First-principles data

We ran PET-OMat-S (machine-learned potential) on rock-salt lithium iodide (remark: without LO-TO splitting) and found that its highest zone-center phonon is 120 cm⁻¹. Measurements on LiI (Fm-3m) find a highest zone-centre phonon of 144 cm⁻¹ (film, far-infrared transmission).
When HfTiSi4 [Amm2] (-1.5% biaxial strain in the (010) plane) is calculated with PBE, the longest distance from Si to its first shell of neighbours is 2.795 Å and the strain normal to the (010) plane is 1.103 %.
When GeO6Si2 [C222] (uniaxial [010] strain of +3%) is calculated with PBE, the longest distance from Ge to its first shell of neighbours is 1.749 Å and the mean transverse strain is -0.970 %.
When In4AlP5 [R3m] is calculated with rev-vdW-DF2, the hole mass (harmonic mean over directions) is 0.141 m_e.
When Si3Zr [I4/mmm] is calculated with PBE (remark: doubtful), the mean Fermi velocity is 5.483 10⁵ m/s.
We ran PBE on O7ScSi2Y [C2/m] (C2 configuration, 67% heteroatomic pairs) and found that its density is 3.648 g/cm³, its mean distance to the nearest neighbour is 1.740 Å, its lattice constant a is 10.44 Å, its lattice constant b is 8.765 Å, its lattice constant c is 6.756 Å and its β of the conventional cell is 117.2 °.
We ran SCAN on In [Fm-3m] and found that its volume is 26 Å³ per atom. Measurements on In (I4/mmm) find a volume of 26.02 Å³/atom (diffraction).
When Cu7NaO4 [P2/m] is calculated with MACE-MPA-0+D3(BJ) (machine-learned potential), the formation energy is -0.5 eV per atom.
When Zr3N4 [I-43d] is calculated with PET-MAD-S 1.6 (machine-learned potential), the formation energy is -1.6 eV per atom.
We ran SevenNet-l3i5 (machine-learned potential) on ordered Hf0.25Zr0.5Ti0.25Se2 [Amm2] and found that its lowest optical phonon at the zone centre (negative if imaginary) is 27.91 cm⁻¹.
When Ba3TaTi2O9 [Cmmm] (+1% uniaxial strain along [001], other dimensions held) is calculated with SevenNet-l3i5 (machine-learned potential), the energy relative to the unstrained cell is 1.116 meV/atom and the uniaxial stress, positive in tension is 2.598 GPa.
We ran RPBE on a sheet of Hf3Zr2S10 and found that its calculated band gap is 1.3 eV.
We ran r2SCAN on nickel arsenide [F-43m] and found that its density of states within about 0.2 eV of the Fermi level is 0.774 states/eV per atom and its energy relative to the P63/mmc structure is 326.0 meV/atom.
We ran PBEsol on CaPbTi2O6 [Pmm2] (-2.25% uniaxial strain along [010]) and found that its volume is 13 Å³ per atom.
We ran HSE06@PBE on Al3As5Ga3N [Pmm2] (biaxially strained by +1.6% in the (001) plane, cell otherwise fixed) and found that its calculated band gap is 1.1 eV.
When BaSrLaRuO6 [R3] (-1.5% biaxial strain in the (0001) plane) is calculated with PBE, the volume is 15 Å³ per atom.
We ran PBE on As2MnV3 [Pm] and found that its volume is 14 Å³ per atom.
When FeInO3 [R32] (at 4 GPa) is calculated with r2SCAN, the calculated band gap is 1.8 eV.
When BaO6PbRuSr [I-4] is calculated with PBE, the formation energy is -1.7 eV per atom.
When HgZn3S4 [P-4m2] (+2.4% biaxial strain in the (001) plane) is calculated with PBEsol, the strain normal to the (001) plane is -3.109 %.
When Ga7AlP3As5 [Cm] is calculated with PET-OMAD-S+D3(BJ) (machine-learned potential), the lowest optical phonon at the zone centre (negative if imaginary) is 55.01 cm⁻¹.
We ran PBE+U on CrF7FeLi2 [Imm2] and found that its largest spin moment on one atom is 3.780 μB.
We ran PBE on In4AsN3 [P-43m] (+1.5% uniaxial strain along [001]) and found that its volume is 19 Å³ per atom.
When Ge2Ni3RuSi2 [Pm] (under biaxial strain of -3% in the (001) plane) is calculated with LDA, the calculated band gap is 0.0 eV.